DFT results

HfSiO4 (P63mc)
functional: HSE06@PBE
calculated bandgap energy: 6.4 eV
measured: HfSiO4 (amorphous): band gap = 6.0 eV

HfSi5N8 (I-4), +1.6% uniaxial strain along [001]
functional: MS2
calculated bandgap energy: 3.7 eV

EuGe2-type CaSi2
functional: LDA
calculated bandgap energy: 0.0 eV
measured: CaSi2 (6-layer polytype, R-3m): band gap = 0 eV (metallic, no gap)

Nb2AlLiO6 (No. 25)
functional: LAK
calculated bandgap energy: 0.0 eV

TiTa5Ir6 (P2/m), at 12 GPa
functional: r2SCAN+rVV10
calculated bandgap energy: 0.0 eV

ordered BeI1.25Br0.75 (No. 1), (001) plane strained biaxially by -0.5%
functional: HSE06@PBE
calculated bandgap energy: 5.3 eV

In2PCl (No. 31)
functional: HSE06@PBE
calculated bandgap energy: 0.9 eV

Rh6WTa (No. 123)
functional: PBE
calculated bandgap energy: 0.0 eV

AlB5N6 (No. 187)
functional: PBE+D3(BJ)
calculated bandgap energy: 3.3 eV

Al4GaPAs4 (No. 160), (0001) plane strained biaxially by -1%
functional: PBE
calculated bandgap energy: 1.3 eV

NbLaPb2O6 (No. 25), uniaxial [001] strain of -3%, laterally clamped
functional: PBE
calculated bandgap energy: 1.9 eV

half-Heusler CoTiSb, (111) plane strained biaxially by +2.4%
functional: WC
calculated bandgap energy: 0.8 eV